Compound  Symmetry  System  Theory  Remark  Result  experiment
Cd3Ga2  P-3m1  -  DFT (PBEsol)  -  minimum optical phonon frequency ω_min at the Γ point (imaginary modes negative) 58.18 cm⁻¹  -
orthorhombic Hf2TaMo3  Cmm2  -  PET-OMAD-S (machine-learned potential)  -  V/N 17 Å3/atom  -
trigonal Sn6SiC  P3m1  -  HSE06 hybrid DFT  -  V/N 28 Å3/atom  -
6H-SiC  P63mc  +3% biaxial strain parallel to (11-20)  GFN1-xTB (tight binding)  -  V/N 12 Å3/atom  unstrained SiC (6-layer polytype, P63mc): volume 10.36 Å³/atom (diffraction)
monoclinic InAuI2  C2/m  -  r2SCAN meta-GGA  -  E_f -0.4 eV atom⁻¹  -
HP-Bi2O3  P31c  -1.6% biaxial strain in the (0001) plane  r2SCAN meta-GGA  -  strain energy per atom 3.206 meV/atom; average in-plane normal stress (+ tensile, − compressive) -2.100 GPa  -
monoclinic K2Li2SnSe4  C2/m  -  WC  doubtful  orientationally averaged effective hole mass (harmonic average) 0.512 m_0  -
HfTeSe  C2/m  -  r2SCAN+D3(BJ)  -  mean separation ⟨d⟩ between selenium and its 3 closest neighbors 2.660 Å; mean separation ⟨d⟩ between tellurium and its 3 closest neighbors 2.890 Å  -
NaAgSe  F-43m  -  PET-OMat-S (machine-learned potential)  -  E_f -0.6 eV atom⁻¹  -
MnGa2Se4  I-4  -  HSE06 hybrid DFT  -  minimum optical phonon frequency ω_min at the Γ point (imaginary modes negative) 74.69 cm⁻¹  -
tetragonal CuAgMnSiTe4  I-4  -  DFT-LDA  -  magnetization M 0.6 μB per atom  -
triclinic ordered CaC2N2Se1.5S0.5  P1  -  MACE-MPA-0+D3(BJ) (machine-learned potential)  -  V/N 19 Å3/atom  -
orthorhombic PtAgCu2  Cmmm  -  DFT (PBEsol)  -  density of states within about 0.2 eV of the Fermi energy 0.317 states/eV per atom; avg. Fermi velocity vF 7.170 10⁵ m/s; polycrystalline shear modulus in the Voigt-Reuss-Hill approximation 58.26 GPa; Hill-averaged Young's modulus 158.1 GPa; orientationally averaged unscreened plasma frequency 6.274 eV; orientationally averaged ρλ figure of merit 10.64 10⁻¹⁶ Ω m²  -
monoclinic LuNbO4  C2/c  keeping the BiNbO4 lattice  DFT (PBEsol)  -  calculated smallest direct gap 3.549 eV  -
tetragonal ScAgTe2  P-421m  -  PET-OMAD-S (machine-learned potential)  -  V/N 25 Å3/atom  -
orthorhombic BaSrZnGe  Amm2  -  HSE12s  -  V/N 33 Å3/atom  -